Simulation summary

We ran DFT (PBE) on the (100) surface of HInO2 [Pmn21] (10.0 Å film) and found that its γ_surf is 1.08 J/m^2.
We ran PET-MAD-S 1.6 (machine-learned potential) on A15 SnNb₃ [Pm3̄n] and found that its volume is 18.8 Å³ per atom. Experiment gives it a volume of 18.64 Å³/atom (diffraction).
When CoMnLaGe [R3m] is calculated with DFT (PBEsol) (remark: doubtful: it includes the strain energy of another functional's geometry), the enthalpy of mixing ΔH_mix from the R3̄m end members LaCo₂Ge and LaMn₂Ge is -14.67 meV atom⁻¹.
We ran DFT (r2SCAN) on a neutral S interstitial in Sc₂O₂S [P6₃/mmc] (30-atom cell, from the pure elements) and found that its E_f is 4.31 eV.
When Al₅GaAs₆ [P3m1] is calculated with B3LYP, the computed maximum gap around the Fermi energy is 2.415 eV and the computed occupied-unoccupied gap is 2.415 eV.
When the (100) surface of Nb₃TaN₄ [Imm2] (4.4 Å film) is calculated with DFT (PBEsol), the γ_surf is 2.84 J/m^2.
We ran DFT (PBEsol) on the (112̄0) surface of Pb₂SeTe [R3̄m] (4.4 Å film) and found that its γ_surf is 0.27 J/m^2.
We ran DFT (r2SCAN) on neutral H in an interstitial position in TiSi₃O₈ [C2/m] (36-atom cell, from the pure elements) (remark: doubtful: it includes the strain energy of another functional's geometry) and found that its E_f is 0.90 eV.
When the (110) surface of LaSO [Cmce] (8.0 Å film) is calculated with DFT (r2SCAN), the average distance from each atom to its closest neighbor is 2.197 Å, the vertical distance between the film's topmost and bottommost nuclei is 7.217 Å and the shortest nearest-neighbor distance is 2.088 Å.
We ran HSE06@PBE on the (100) surface of SnGeO₄ [I4̄m2] (7.8 Å film) and found that its computed smallest valence-to-conduction band gap at the same k-point is 3.664 eV.
We ran LDA (VWN) on YLuNi2Sb2 [P-4m2] (remark: doubtful: it includes the strain energy of another functional's geometry) and found that its enthalpy of mixing ΔH_mix from the F4̄3m end members LuNiSb and YNiSb is 3.086 meV atom⁻¹.
When a neutral Ga-on-Al antisite in GaAlN2 [P3m1] (under -2% of biaxial strain in the (0001) plane, 36-atom cell, from the pure elements) is calculated with DFT (LDA) (remark: doubtful: it includes the strain energy of another functional's geometry), the E_f is 1.84 eV.